Calculated properties

We ran DFT (PBEsol) on orthorhombic InGaSe2 (space group I222) (fixed InGaTe2 cell) and found that its mean NN distance is 2.729 Å and its average of the 2 shortest interatomic distances from the Se site is 2.560 Å.

When hexagonal GaAl5N6 (space group P-6m2) is calculated with r2SCAN meta-GGA, the effective mass of electrons is 0.35 m_0.

As measured, BiSBr (Pnma) has a volume of 26.00 Å³/atom (diffraction). When demicheleite-(Br) (bismuth sulfide bromide) is calculated with r2SCAN+D3(BJ), the volume per atom is 27.5 Å³ per atom.

We ran MEAM (force field) on tetragonal Fe2CoNi (space group P4/mmm) ((001) plane strained biaxially by +1%) and found that its strain energy per atom is 1.446 meV atom⁻¹ and its mean biaxial stress (tension positive) is 1.937 GPa.

When unstrained CdS (P63mc) is measured, the band gap is 2.4 eV (bulk). We ran HSE06@PBE on wurtzite CdS (space group P63mc) (-2.4% biaxial strain in the (0001) plane, other dimensions held) and found that its calculated energy band gap is 2.06 eV.

We ran DFT (PBE) on tetragonal Pd2GeSi (space group P4/mmm) (under an applied pressure of 8 GPa) (remark: doubtful) and found that its ⟨vF⟩ is 7.282 10⁵ m/s.

In experiments on MoSi2 (I4/mmm), the Young's modulus is 420 GPa. In experiments on MoSi2 (tetragonal, I4/mmm), the shear modulus is 164.8 GPa (sample density 5.991 g/cm3, about 96% dense). When C40 molybdenum disilicide is calculated with DFT (PBEsol), the Hill shear modulus is 159.0 GPa, the E_Hill is 385.0 GPa, the stiffness matrix element C11 is 435.5 GPa, the stiffness matrix element C12 is 80.56 GPa, the stiffness matrix element C13 is 130.8 GPa and the stiffness matrix element C33 is 442.2 GPa.

Experimentally, unstrained BaAu5 (P6/mmm) has a = 5.69, c = 4.542 Å (diffraction). When hexagonal BaAu5 (space group P6/mmm) (+1.5% uniaxial strain parallel to [1-100]) is calculated with r2SCAN meta-GGA (remark: doubtful), the lattice parameter c is 4.538 Å.